First-principles data

Bi2STe2 [P2/m, #10] was studied in r2SCAN+D3(BJ), where its volume equals 32 Å³ per atom. Experiment gives Bi2STe2 (R-3m) a volume of 32.29 Å³/atom (diffraction).
Within GGA-PBEsol, La2NiSn [Pnma, #62] is found to have a volume of 27 Å³ per atom.
Within r²SCAN, TiCoGe [P-62m, #189] (10 GPa) (remark: doubtful: two programs disagree under PBEsol) is found to have a k at 589 nm of 3.517.
Within r2SCAN+D3(BJ), Al2Se5 [C2/m, #12] (1.5 GPa) is found to have a distance from Al to its farthest first-shell neighbor of 2.434 Å and a volumetric strain of -5.790 %.
Cs2MgGe [Cmcm] was studied in GGA-PBEsol (remark: without LO-TO splitting), where its highest Γ-point phonon frequency equals 322 1/cm.
Within r²SCAN, Zr3Fe2Cu [Cmmm] (+2% biaxial strain in the (001) plane) is found to have a distance from Cu to its farthest first-shell neighbor of 3.286 Å and a strain perpendicular to the (001) plane of -1.357 %.
SO2Cl2 [Fdd2, #43] was studied in r2SCAN+rVV10 (remark: doubtful), where its directionally averaged hole effective mass (harmonic mean) equals 7.933 m₀.
Au2C3S3 [P-1, #2] was studied in PET-OMAD-S (machine-learned potential), where its enthalpy of formation equals 0.1 eV/atom.
Mg3S2Se [R3m, #160] was studied in HSE, where its theoretical minimum direct band gap equals 3.809 eV.
Ba4AsTe3 [Pm-3m, #221] was studied in r²SCAN, where its crystallographic density Dx equals 4.912 g cm⁻³, its mean nearest-neighbour distance equals 3.491 Å, its a-axis length equals 6.983 Å and its avg. NN distance at the Te site (6 neighbors) equals 3.491 Å.
Within DFT-LDA, CdSnTe2 [P4/mmm, #123] is found to have a Debye temperature (elastic) of 214.0 K.
Within HSE06+D3, C18H10Cl2O2S2 [P-1] (at 2 GPa) is found to have a theoretical band gap of 1.9 eV. In experiments on C18H10Cl2O2S2 (P-1) at ambient pressure, the optical gap is 2.08 eV (295 K, optical spectroscopy).